crystal, symmetry, system, measured, functional, remark, result
Hf5InN4, C2/m, -, -, r²SCAN, -, density 12.51 g/cm³; nearest-neighbor distance averaged over all atoms 2.239 angstrom; lattice parameter a 14.15 angstrom; b 3.198 angstrom; c 6.379 angstrom; β (conventional cell) 102.3 deg
Pb2Cs2AsP, R3m, -, -, HSE06, -, heat of formation -0.34 eV atom⁻¹
Ga3RuMn2, P4/mmm, -, -, PET-OMat-S (machine-learned potential), doubtful: it relaxed to a cell whose proportions differ from the given one's by over 8%, bulk modulus 114 GPa
SeO3, P-421c, at 2 GPa, -, HSE06+BSE, -, binding energy of the lowest Q = 0 exciton 1.580 eV; spectral position of the lowest-energy bright exciton 3.399 eV; n(589 nm) with excitonic effects 2.011
MoY3O6, R-3, (10-10) in-plane biaxial strain of +2%, -, PBEsol, "doubtful: a missing or small moment may come from starting with too little spin, or none", volume 13.2 Å3/atom
AlTaK2O6, Fm-3m, -3% [001] uniaxial strain, -, PBEsol, -, electronic density of states near the Fermi level (within about 0.2 eV) 0.603 states/eV per atom; E_strained − E_unstrained 9.665 meV/atom; uniaxial stress (tension positive) -9.188 GPa
Cd2Pb3Se5, R-3m, +1% [11-20] uniaxial strain, -, HSE06, -, theoretical smallest direct gap 0.964 eV; E_strained − E_unstrained 0.435 meV/atom; uniaxial stress (tension positive) 0.579 GPa
hexagonal iron germanide, P6/mmm, -, "band gap 0 eV (hexagonal kagome (CoSn type), metallic, no gap)", LDA, -, theoretical band gap E_g 0.00 eV
Pb6SSe4Te, P3m1, (0001) in-plane biaxial strain of -2.4%, -, GFN1-xTB (tight binding), -, E_strained − E_unstrained 7.540 meV/atom; average in-plane stress (tensile positive) -1.921 GPa
PbCdSSe, R3m, -, -, PET-OMAD-S (machine-learned potential), -, elastic stiffness constant C44 29.84 GPa; Poisson's ratio ν_H in the Hill approximation 0.324; longitudinal acoustic velocity (polycrystalline average) 3.578 km/s; polycrystalline transverse sound velocity 1.825 km/s; elastic Debye temperature θ_D 211.5 K
K2CP2, C2/m, -, -, MACE-MPA-0 (machine-learned potential), -, volume 27.9 Å3/atom
AuPO2, Pm, -, -, r2SCAN+D3(BJ), -, density 7.263 g/cm³; nearest-neighbor distance averaged over all atoms 1.694 angstrom; lattice parameter a 4.208 angstrom; b 2.744 angstrom; c 5.251 angstrom; β (conventional cell) 101.4 deg
MoNb, Pm-3m, -, -, r²SCAN, -, density 9.398 g/cm³; nearest-neighbor distance averaged over all atoms 2.788 angstrom; lattice parameter a 3.220 angstrom; minimum distance from Mo to any other atom 2.788 angstrom
Ni3Pd2PtCo4, P4mm, at p = 20 GPa, -, AM05, -, electronic density of states near the Fermi level (within about 0.2 eV) 1.258 states/eV per atom; spin polarization near the Fermi level -68.21 %; maximum local spin moment 1.746 μ_B
Pb2CaTe3, Immm, +1% [010] uniaxial strain, -, BLYP, -, m_h* (harmonic average over directions) 0.179 m0
Ni8Mg, I4/mmm, without spin polarization, -, r²SCAN, doubtful: it includes the strain energy of another functional's geometry, relative energy E_rel (FM-initialized state taken as zero) 66.97 meV per Ni atom
PtC2O4, P2_1/c, -, -, r2SCAN+rVV10, -, median optical transition energy 6.771 eV
double perovskite barium manganese tungstate, Fm-3m, -, -, r²SCAN, not the ground state, volume 13.9 Å3/atom
CuAu-ordered Ga2PAs, -, (001) in-plane biaxial strain of -1%, -, GFN1-xTB (tight binding), -, volume 22.9 Å3/atom
FeTi2N, P6_3/mmc, fixed Hf2FeN cell, -, PBEsol, doubtful, electronic density of states near the Fermi level (within about 0.2 eV) 1.013 states/eV per atom; E_MAE (easy axis > 0) -0.100 meV/atom; magnetocrystalline anisotropy energy density (positive for an easy axis) -1.168 MJ/m³
C6H3Cl3, C2/c, at p = 4 GPa, -, LDA, -, m_h* (harmonic average over directions) 1.418 m0
Ga3AgIr4, P4/mmm, -, -, HSE06, doubtful: it includes the strain energy of another functional's geometry, heat of formation -0.32 eV atom⁻¹
ZrCu2Cs2Te4, P2, "C222 ordered phase, 100% dissimilar pairs", -, PBEsol, doubtful: it relaxed to a cell whose proportions differ from the given one's by over 8%, theoretical band gap E_g 1.14 eV
CuAg3Co3Rh, P-4m2, -, -, PBEsol, -, density 10.39 g/cm³; nearest-neighbor distance averaged over all atoms 2.590 angstrom; lattice parameter a 3.830 angstrom; c 7.265 angstrom; average distance from the Rh site to its 12 nearest neighbors 2.722 angstrom